SnGe3S4 (Pm, No. 6) was studied in HSE06@PBE, where its theoretical direct band gap equals 1.844 eV. Experimentally, Ge0.75Sn0.25S (Pnma) has a smallest direct gap of 1.43 eV (nanostructure, diffuse reflectance).
anatase-type tin dioxide was studied in optB88-vdW, where its volume equals 14.4 A^3/atom. Experimentally, SnO2 (P42/mnm) has a volume of 11.92 Å³/atom (diffraction).
Fe2Ni (Cmcm) was studied in DFT-PBE, where its density of states N(E) averaged over approximately EF ± 0.4 eV equals 0.933 states/eV per atom, its spin polarization near the Fermi level equals -38.64 %, its largest atomic spin magnetic moment equals 2.575 μ_B and its relative energy vs. I4/mmm ordering equals 18.25 meV/atom.
Within PBE+D3(BJ), MoNbSe4 (molybdenum niobium selenide) (P-6m2, No. 187) (-1.6% biaxial strain in the (0001) plane) is found to have a density of states N(E) averaged over approximately EF ± 0.2 eV of 0.466 states/eV per atom, a strain energy of 7.226 meV/atom and a mean in-plane normal stress in the tension-positive convention of -3.450 GPa.